Calculated properties

MS-B86bl run on rhombohedral Na2AgPbCl6 (space group R3, No. 146) finished: electronic density of states near the Fermi level (within about 0.4 eV) = 0.274 states/eV per atom
PBEsol run on Cu3AsS4 (space group I-42m) finished: electronic density of states near the Fermi level (within about 0.4 eV) = 0.270 states/eV per atom
PBEsol run on B19 TiPd (space group Pmma, No. 51), zirconium dopant on a titanium site, substituted fraction x = 1/16 finished: electronic density of states near the Fermi level (within about 0.4 eV) = 1.153 states/eV per atom
LDA run on Sr3TaTi2O9 (space group P-3m1), neutral O vacancy (next to 2 Ti), 30-atom cell finished: electronic density of states near the Fermi level (within about 0.4 eV) = 0.323 states/eV per atom
r2SCAN run on tetragonal NbIr (space group P4/mmm, No. 123), bismuth dopant on a niobium site, substituted fraction x = 1/16 finished: electronic density of states near the Fermi level (within about 0.4 eV) = 0.728 states/eV per atom
PBEsol+SOC run on tetragonal ZrFe4Si2 (space group P4_2/mnm, No. 136) finished: electronic density of states near the Fermi level (within about 0.4 eV) = 1.005 states/eV per atom, maximum atom-resolved spin moment = 1.480 μB, magnitude of the largest atomic orbital magnetic moment = 0.056 μB
r2SCAN run on orthorhombic WRhCo2 (space group Amm2, No. 38), neutral tungsten antisite on the rhodium site, periodic cell with 32 atoms finished: electronic density of states near the Fermi level (within about 0.4 eV) = 0.627 states/eV per atom, spin polarization near the Fermi level = -6.28 %, net spin magnetic moment per cell = 13.32 μB, maximum atom-resolved spin moment = 1.323 μB
HSE06 run on orthorhombic NiAgCu2In8 (space group C222, No. 21), lithium dopant on a copper site (next to 8 In and 2 Ni), substituted fraction x = 1/6 finished: electronic density of states near the Fermi level (within about 0.4 eV) = 0.327 states/eV per atom
PBEsol run on rhombohedral Ag2CuAl2 (space group R3m, No. 160), neutral copper vacancy, periodic cell with 35 atoms finished: electronic density of states near the Fermi level (within about 0.4 eV) = 0.310 states/eV per atom
TM run on hexagonal Mg15Si (space group P-6m2, No. 187), neutral magnesium vacancy (site 2 of 5), periodic cell with 48 atoms finished: electronic density of states near the Fermi level (within about 0.4 eV) = 0.404 states/eV per atom
WC run on triclinic La3RhC4 (space group P-1, No. 2) finished: electronic density of states near the Fermi level (within about 0.4 eV) = 0.341 states/eV per atom
r2SCAN run on Ru6ZnSi5 (space group C2/m), As substituting for Si (site 1 of 3), 1 in 10 finished: electronic density of states near the Fermi level (within about 0.4 eV) = 0.253 states/eV per atom
MS-B86bl run on monoclinic Sc4Ni4GaSi3 (space group P2/m, No. 10) finished: electronic density of states near the Fermi level (within about 0.4 eV) = 0.654 states/eV per atom
r2SCAN run on trigonal YPtNi (space group P31m, No. 157) finished: electronic density of states near the Fermi level (within about 0.4 eV) = 0.614 states/eV per atom
r2SCAN+rVV10 run on hexagonal Ti4CrAlC2 (space group P-6m2, No. 187), magnesium dopant on a titanium site (site 1 of 2), doped with 25% magnesium finished: electronic density of states near the Fermi level (within about 0.4 eV) = 0.527 states/eV per atom, spin polarization near the Fermi level = 0.66 %, net spin magnetic moment per cell = 2.751 μB, maximum atom-resolved spin moment = 3.431 μB
LDA run on hexagonal Mn3Ge (space group P63/mmc) finished: electronic density of states near the Fermi level (within about 0.4 eV) = 1.465 states/eV per atom, spin polarization near the Fermi level = -7.52 %, maximum atom-resolved spin moment = 2.193 μB; vs experimental value: ordered moment = 2.2 μB (hexagonal, breathing kagome, for Mn, 10 K, polarized neutron diffraction)
r2SCAN run on orthorhombic TiPtPd (space group Pnma, No. 62) finished: electronic density of states near the Fermi level (within about 0.4 eV) = 0.593 states/eV per atom
r2SCAN+rVV10 run on monoclinic Mg6YSc3Co4 (space group Cm, No. 8) finished: electronic density of states near the Fermi level (within about 0.4 eV) = 0.716 states/eV per atom, energy of mixing ΔE_mix (reference states: Mg3Y2Co2 and Mg3Sc2Co2, both in space group Cmmm) = 11.62 meV atom⁻¹
HSE06 run on AuO (space group C2/c), neutral Au vacancy (next to 2 O), 32-atom cell finished: electronic density of states near the Fermi level (within about 0.4 eV) = 0.132 states/eV per atom
LDA run on Mn3Co (space group P63/mmc), Ni substituting for Mn, 1 in 18 finished: electronic density of states near the Fermi level (within about 0.4 eV) = 1.123 states/eV per atom
r2SCAN run on MoSi2-type Ti2Pd finished: electronic density of states near the Fermi level (within about 0.4 eV) = 0.693 states/eV per atom
HSE03 run on trigonal AuCuSn2 (space group P-3m1, No. 164), neutral copper vacancy (next to 1 Au, 1 Cu and 6 Sn), periodic cell with 36 atoms finished: electronic density of states near the Fermi level (within about 0.4 eV) = 0.310 states/eV per atom
SG4 run on Pd2AuZn (space group P4/mmm) finished: electronic density of states near the Fermi level (within about 0.4 eV) = 0.300 states/eV per atom
HSE06+D3(BJ) run on orthorhombic Nb2WVS8 (space group Pmm2, No. 25), neutral vanadium antisite on the niobium site (site 2 of 2), periodic cell with 24 atoms (remark: doubtful: the cells may be in different spin or electronic states, so their differences needn't come from the stated change) finished: electronic density of states near the Fermi level (within about 0.4 eV) = 0.133 states/eV per atom, net spin magnetic moment per cell = 5.637 μB
LDA run on tetragonal NbMoN (space group P4/nmm, No. 129) finished: electronic density of states near the Fermi level (within about 0.4 eV) = 0.328 states/eV per atom
OFR2 run on tetragonal La2AsTe (space group P4/mmm, No. 123), neutral tellurium antisite on the arsenic site, periodic cell with 32 atoms (remark: doubtful) finished: electronic density of states near the Fermi level (within about 0.4 eV) = 0.524 states/eV per atom
r2SCAN run on rhombohedral MgSc2Au4Al (space group R-3m, No. 166), neutral magnesium vacancy, periodic cell with 32 atoms finished: electronic density of states near the Fermi level (within about 0.4 eV) = 0.432 states/eV per atom
LDA run on rhombohedral La8SnSb3Te4 (space group R-3m, No. 166), neutral lanthanum vacancy (next to 3 Sb and 3 Te), periodic cell with 32 atoms finished: electronic density of states near the Fermi level (within about 0.4 eV) = 0.281 states/eV per atom
r2SCAN run on tetragonal Sc3PtNi2 (space group P4/mmm, No. 123), zirconium dopant on a scandium site (8-fold site), substituted fraction x = 1/12 finished: electronic density of states near the Fermi level (within about 0.4 eV) = 0.644 states/eV per atom
PBEsol run on orthorhombic Ni5Al3 (space group Cmmm, No. 65), zinc dopant on a nickel site (next to 4 Al and 8 Ni), substituted fraction x = 1/20 finished: electronic density of states near the Fermi level (within about 0.4 eV) = 0.480 states/eV per atom
optB88-vdW run on Y5BSe4 (space group I4/m), neutral B vacancy, 40-atom cell finished: electronic density of states near the Fermi level (within about 0.4 eV) = 0.377 states/eV per atom
HISS run on monoclinic Mo2W3Al (space group Cm, No. 8) finished: electronic density of states near the Fermi level (within about 0.4 eV) = 0.368 states/eV per atom, energy of mixing ΔE_mix (reference states: Mo5Al and W5Al, both in space group C2/m) = -22.22 meV atom⁻¹